First-principles data

Within WC, MnFe2Pd3 [P4/mmm] (+1.5% shear strain between [001] and [100]) is found to have a calculated band gap of 0.0 eV.

Experiment gives P0.5As0.5 (alloy, Cmce) a band gap of 0.26 eV (absorption edge from polarised infrared reflection). Within HSEsol, PAs [#160] is found to have a calculated band gap of 0.0 eV.

Within SevenNet-0 (machine-learned potential), CsRbSiBrI₅ [#44] (biaxially strained by +0.8% in the (001) plane) is found to have an energy relative to the unstrained cell of 0.165 meV/atom and a mean in-plane stress, positive in tension of 0.075 GPa.

In₂GaAs₃ [#44] was studied in DFT-r2SCAN (remark: doubtful: it includes the strain energy of another functional's geometry), where its formation energy equals -0.4 eV/atom.

ordered ZrGe₀.₅Si₀.₅O₄ [#82] (biaxially strained by -1.5% in the (110) plane) was studied in PET-OMat-S (machine-learned potential), where its volume equals 10 Å³/atom.

Within MS2, Ba₃Mg₂Bi₃ [#115] is found to have a density of states within about 0.2 eV of the Fermi level of 0.388 states/eV per atom.

Ga₂AlPSb₂ [#44] was studied in DFT (LDA), where its volume equals 25 Å³/atom.

Within DFT-r2SCAN, Ge₂SbGaTe₅ [#156] (biaxially strained by -1.5% in the (0001) plane) (remark: doubtful) is found to have a density of states within about 0.2 eV of the Fermi level of 0.294 states/eV per atom.

HfVSiGe [#25] (at 10 gigapascals) was studied in DFT-PBEsol, where its lattice constant a equals 3.523 Å, its lattice constant c equals 4.634 Å, its density equals 9.292 g/cm³, its mean distance to the nearest neighbour equals 2.510 Å and its mean distance from the Hf site to its 12 nearest neighbours equals 2.818 Å.

PbSi₃C₄ [#38] (Amm2 ordering) was studied in DFT-HSE06, where its calculated band gap equals 1.4 eV.

As measured, Si3N4 (amorphous) has a band gap of 5.0 eV (stoichiometric). β-Si₃N₄ [#176] (initial structure: P63) was studied in HSE06@PBE, where its calculated band gap equals 5.8 eV.

Within DFT-PBE, ordered InGa₀.₅Al₀.₅Se₃ [#8] is found to have a hole mass (harmonic mean over directions) of 0.776 m_e.